With PBEsol, we obtain for CoNi2Si6 (Immm) an atomic volume of 12.8 Å3/atom.
Calculations on CaCu5-type YNi5 with PET-OMat-S (machine-learned potential) yield an atomic volume of 13.5 Å3/atom. Experiment gives it a volume of 13.65 Å³/atom (diffraction).
With r2SCAN, we obtain for GaAlAsSb (P3m1) an atomic volume of 25.8 Å3/atom.
With MACE-MPA-0 (machine-learned potential), we obtain for Ag2In3 (P-3m1) an atomic volume of 23.8 Å3/atom.